DFT results

DFT (PBEsol) gives PtAgRh3 [R3m] a computed band gap of 0.00 eV. DFT (PBE) gives Sr3CaSe4 [Cmmm] a bulk modulus of 43 GPa. DFT (PBE) gives Pb2NiCu2Ag3 [Amm2] a density of states within about 0.2 eV of the Fermi level of 0.385 states/eV per atom. PBE+U gives Mn3V3O8 [R-3m] a volume of 11.8 Å³/atom. GFN1-xTB (tight binding) gives Mo4S3Se4Te [Pm] (+1% uniaxial strain along [010]) (remark: doubtful: it relaxed to a cell whose proportions differ from the given one's by over 8%) a computed band gap of 0.93 eV. DFT (PBEsol) gives TiSiGe [F222] a density of states within about 0.2 eV of the Fermi level of 0.365 states/eV per atom. GW (G₀W₀@PBE) gives Ga2AlAs3 [Imm2] a computed smallest direct gap of 1.711 eV. DFT (PBEsol) predicts that 2H-AlCuO2 (+2.4% biaxial strain in the (0001) plane) has a lowest optical phonon at the zone centre (negative if imaginary) of 70.47 cm⁻¹ and a mean electronic relative permittivity of 5.499. Experiment gives unstrained AlCuO2 (R-3m) an electronic permittivity of 5.1 (single crystal, in the basal plane, fit to refractive-index dispersion from interference fringes). DFT (PBE) gives ScBiO3 [R3c] (-0.5% biaxial strain in the (0001) plane) (remark: doubtful) a hole mass (harmonic mean over directions) of 2.304 m_e. DFT (PBE) predicts that Ba2ZrTiO6 [P4mm] (started as Cm) has a static dielectric constant of 74.1. HSE06 hybrid DFT gives HfZrSSe3 [P3m1] (-1.5% biaxial strain in the (0001) plane) (remark: doubtful: the step to a band edge, which was taken from another method's bands, may not hold here) a computed smallest direct gap of 1.619 eV. vdW-DF-cx predicts that Zn2Sn3MgO6 [P3m1] has a volume of 15.3 Å³/atom.